Simulation summary

monoclinic CoCu11 intermetallic (C2/m), +4.5% (010) biaxial strain by HSE06 → DOS within ~0.4 eV of EF 0.242 states/eV per atom, spin polarization near the Fermi level -4.54 %, largest on-site spin moment 2.012 μ_B
delafossite YCuO2 (R-3m), -1.2% (10-10) biaxial strain by r2SCAN → volume per atom 15.1 Å³/atom
trigonal As1 In3 P1 Sb1 (P3m1) by PBEsol → heat of formation -0.12 eV atom⁻¹
A15 V3Sn, -0.5% (111) biaxial strain by HSE06 → calculated energy band gap 0.00 eV; vs experiment: unstrained V3Sn (Pm-3n): band gap 0 eV (a metal, no gap)